Calculated properties

* Ba8 O24 Ti7 Zr1 in I4mm: r²SCAN volume 13.2 Å³ per atom
* magnesium metagermanate ilmenite: r²SCAN volume 9.7 Å³ per atom [experiment: volume = 9.67 Å³/atom (diffraction)]
* Ba1 Ir1 Sr3 in P2_1: r2SCAN+rVV10 volume 45.5 Å³ per atom
* Ba2 Bi1 La1 O6 in C2/m: r²SCAN volume 17.1 Å³ per atom
* Mn0.5Fe0.5SiO3 in P2_1/c, randomly mixed alloy: r2SCAN+U volume 11.3 Å³ per atom
* Mg1.238Ni0.762Si in Fm-3m, randomly mixed alloy: r²SCAN (remark: The cell didn't keep the structure that is given, since its atoms moved up to 2.8 Å from their sites and it was strained by 13%, so its values are those of a distorted form) volume 16.0 Å³ per atom
* AgVO3·H2O in Pnma: r2SCAN+rVV10 volume 11.7 Å³ per atom [experiment: volume = 12.87 Å³/atom (diffraction)]
* YMn7O12 in Im-3: r2SCAN+U volume 10.3 Å³ per atom
* In0.208Ga1.792O3 in R-3c, randomly mixed alloy: r²SCAN volume 10.0 Å³ per atom
* Be1 Fr2 H4 in Pnma: r²SCAN volume 20.6 Å³ per atom
* Nb11 Ta1 in Immm: r²SCAN volume 18.0 Å³ per atom
* B20 RhSn: r²SCAN volume 17.1 Å³ per atom [experiment: volume = 16.92 Å³/atom (diffraction)]
* Ti2O3 in P-1: r2SCAN+U volume 10.8 Å³ per atom [experiment: Ti2O3 (R-3c): volume = 10.44 Å³/atom (diffraction)]
* C19H20O in Cmc2_1: r2SCAN+rVV10 volume 8.9 Å³ per atom
* Sr2Bi2O7 in Imma: r²SCAN volume 15.2 Å³ per atom
* Ta3.75V1.25Ge3 in I4/mcm, randomly mixed alloy: r²SCAN volume 15.9 Å³ per atom